{"compound": "InHBr", "space_group": "C2/m", "method": "r2SCAN meta-GGA", "volume [A^3/atom]": 31.2}
{"compound": "B4 MgSe", "method": "HSE06 hybrid DFT", "volume [A^3/atom]": 26.3}
{"compound": "Sr4IrPt3Si4", "space_group": "I-42m", "method": "r2SCAN meta-GGA", "volume [A^3/atom]": 24.7}
{"compound": "KAg2VO4", "space_group": "I-42m", "method": "r²SCAN+D3(BJ)-ATM", "volume [A^3/atom]": 15.0}
{"compound": "Ti3Ir2Pt", "space_group": "P4/mmm", "method": "SevenNet-l3i5 (machine-learned potential)", "volume [A^3/atom]": 15.4}
{"compound": "BaRh2F12", "space_group": "P-1", "method": "r²SCAN+D3(BJ)", "volume [A^3/atom]": 13.7}
{"compound": "Ba3Sr3Ta2N6", "space_group": "Pm", "method": "HSE06 hybrid DFT", "volume [A^3/atom]": 22.3}
{"compound": "HfTiGe", "space_group": "P-62m", "method": "r2SCAN meta-GGA", "volume [A^3/atom]": 17.6}
{"compound": "SrCaRuCuO6", "space_group": "R3", "method": "TM", "remark": "doubtful: the cell isn't fully relaxed", "volume [A^3/atom]": 11.7}
{"compound": "NbFe3", "space_group": "Pm-3m", "method": "DFT (PBEsol)", "volume [A^3/atom]": 11.9}
{"compound": "CsRbFeH4", "space_group": "I-4m2", "method": "MACE-MPA-0 (machine-learned potential)", "volume [A^3/atom]": 23.1}
{"compound": "NbTa4Mo4", "space_group": "Imm2", "method": "BEEF-vdW", "volume [A^3/atom]": 17.1}
{"compound": "W3Ir2Ni", "space_group": "Amm2", "method": "DFT (PBEsol)", "volume [A^3/atom]": 14.3}
{"compound": "Ti5Ru4Ga", "space_group": "P4/mmm", "method": "DFT (PBEsol)", "volume [A^3/atom]": 14.3}
{"compound": "TiMo", "space_group": "Pm-3m", "method": "AM05", "volume [A^3/atom]": 15.2}
{"compound": "SrPd2Al", "space_group": "R-3m", "method": "r2SCAN meta-GGA", "volume [A^3/atom]": 22.1}
{"compound": "Ir2B3", "space_group": "P63/mmc", "method": "r2SCAN meta-GGA", "volume [A^3/atom]": 10.2}
{"compound": "Mg2C3", "space_group": "Pnnm", "method": "Hartree-Fock", "volume [A^3/atom]": 13.0}
{"compound": "PtPd6Au2", "space_group": "C2/m", "method": "r²SCAN+SOC", "volume [A^3/atom]": 15.5}
{"compound": "RbKZnSi", "space_group": "Amm2", "method": "DFT (PBEsol)", "volume [A^3/atom]": 31.4}
{"compound": "Ti2V2C3N", "space_group": "R-3m", "method": "r2SCAN meta-GGA", "volume [A^3/atom]": 9.3}
{"compound": "HfSb2", "space_group": "P4/nmm", "observed": "HfSb2 (Pnnm): volume 24.00 Å³/atom (diffraction)", "method": "PET-MAD-S 1.6 (machine-learned potential)", "volume [A^3/atom]": 24.2}
{"compound": "Pd4Au3In2", "space_group": "C2/m", "method": "OFR2", "volume [A^3/atom]": 16.5}
{"compound": "BiSbS2I2", "space_group": "Pmn21", "method": "PET-OMat-S+D3(BJ) (machine-learned potential)", "volume [A^3/atom]": 29.3}